Computed values

At the PBE level, Li3In (C2/m) shows an average volume per atom of 18.6 Å³ per atom.

According to r2SCAN+D4, hexagonal BCl₃ (No. 176) has a D_calc of 1.88 g/cm3 and an energy above the lowest-energy combination of other phases of -359 meV per atom. In the lab, BCl3 (hexagonal, P63) shows a density of 1.8 g/cm³ (calculated from crystal structure).

At the r2SCAN level, rhombohedral Ba₃Pb₃V₄O₁₆ (No. 146) shows a magnetic moment of 0.00 μB per atom.

At the a learned potential, which relaxed it where DFT didn't level, HfSnN2 (P-3m1) shows a relaxed volume (MLIP only) of 15.23 Å³ per atom, a MLIP formation energy of the MLIP-relaxed structure of -0.827 eV atom⁻¹ and an E_hull (ML potential only, no DFT relaxation) of 223 meV per atom.

At the r2SCAN level, rhombohedral NiCu₂ZnSb₂ (No. 160) shows a shear modulus of 29 GPa and a Young's modulus of elasticity of 79 GPa.

According to PBE, cubic PaURu₂ (No. 216) has a theoretical band gap Eg of 0.00 eV.

At the HSE06 level, NaMnAs (P4/nmm) shows a ΔEf of -0.67 eV atom⁻¹.

At the r2SCAN level, hexagonal GdPdHg (No. 189) shows a magnetic moment of 2.48 μB per atom.

At the r2SCAN+U level, triclinic K₂MnO₃ (No. 2) shows a D_calc of 3.46 g/cm3. In the lab, K2MnO3 (phase not stated) shows a density of 3.071 g/cm³ (298 K).

At the r2SCAN+U level, orthorhombic Ni₂FeO₂(BO₃) (No. 55) shows a magnetic moment of 0.33 μB per atom.

According to HSE06, Ra2AcBiO6 (Fm-3m) has a magnetic moment of 0.00 μB per atom.

At the r2SCAN+rVV10 level, NaCl-type ErBi shows a ΔEf of -1.07 eV atom⁻¹. Experiment gives it a formation enthalpy of -180 kJ/mol (give or take 0.052, at 300 K, by direct isoperibolic calorimetry).

According to r2SCAN, V6S5Cl2 (Cm) has a ΔEf of -1.41 eV atom⁻¹.

According to diffusion Monte Carlo on cohesion (with LDA's fixed nodes), tetragonal Ca₄Sb₂Te (No. 122) has an atomisation energy per atom calculated with diffusion QMC of 3.55 eV atom⁻¹.

According to r2SCAN, monoclinic TlGa₂ClF₆ (No. 7) has a ΔEf of -2.53 eV atom⁻¹.

At the HSE06 level, LaLuSe3 (Cmcm) shows a theoretical minimum direct band gap of 1.68 eV.

At the r2SCAN level, orthorhombic CsFeO₂ (No. 46) shows a maximum local moment m_max of 3.48 Bohr magnetons, a magnetisation μ0M of 0.00 T and an energy of the lowest non-ferromagnetic order relative to the ferromagnetic state of -492 meV per magnetic atom. In experiments on CsFeO2 (Pbca), the ordered moment is 3.9 μB (for Fe, neutron powder diffraction).

According to r2SCAN, tetragonal SrAu₄Cd₂ (No. 139) has a ΔEf of -0.52 eV atom⁻¹.

At the PBE level, tetragonal CoGaAl₂ (No. 136) shows an average volume per atom of 15.5 Å³ per atom.

At the r2SCAN+U level, Mn2FeO6 (P-421m) shows an average volume per atom of 9.5 Å³ per atom.

At the HSE06 level, tetragonal Cs₂HfBr₄F₂ (No. 139) shows a theoretical minimum direct band gap of 4.55 eV.

According to r2SCAN, Ca3La3Cr2N7 (R3) has a maximum local moment m_max of 1.06 Bohr magnetons, a magnetisation μ0M of 0.00 T and an energy of the lowest non-ferromagnetic order relative to the ferromagnetic state of -31 meV per magnetic atom.

According to r2SCAN+rVV10, YbOCl (P213) has a maximum local moment m_max of 0.92 Bohr magnetons, a magnetisation μ0M of 0.23 T and an energy of the lowest non-ferromagnetic order relative to the ferromagnetic state of 1 meV per magnetic atom. As measured, YbOCl (layered trigonal R-3m) has a saturation moment per atom of 0.5333 μB (single crystal, in a saturating field, along c, 1.8 K, vibrating sample magnetometry).

According to PBE, FeCoP (P4/nmm) has a maximum local moment m_max of 1.73 Bohr magnetons, a magnetisation μ0M of 0.67 T, a magnitude of the spin polarization at the Fermi level of 34 % and an energy of the lowest non-ferromagnetic order relative to the ferromagnetic state of 45 meV per magnetic atom.

At the r2SCAN level, hexagonal Lu₃PdAg₂Al₃ (No. 189) shows an average volume per atom of 19.8 Å³ per atom.

At the r2SCAN level, tetragonal Ba₂Ti₂Nb₃O₉ (No. 123) shows a ΔEf of -2.97 eV atom⁻¹.

According to r2SCAN, Ba2La2Cu2ZnSiO10 (Cc) has a magnetic moment of 0.00 μB per atom.

At the r2SCAN level, hexagonal Mo₂ZnN (No. 194) shows a D_calc of 8.95 g/cm3, an atomisation energy per atom of 4.54 eV atom⁻¹ and a N(EF) of 0.61 per eV per atom.

According to r2SCAN fit to orders, Monte Carlo, Li2MnTeSe (I212121) (transition: Néel) has a T_N from exchange constants fitted to spin-configuration energies of 200 K.

According to r2SCAN, monoclinic Lu₂YPt₂ (No. 12) has a magnetic moment of 0.00 μB per atom.

At the r2SCAN+rVV10 level, tetragonal ordered Cs₀.₅K₀.₅Cl (No. 141) shows a D_calc of 2.77 g/cm3 and an atomisation energy per atom of 3.35 eV atom⁻¹.

At the r2SCAN level, orthorhombic WNiP (No. 62) shows an average volume per atom of 12.2 Å³ per atom.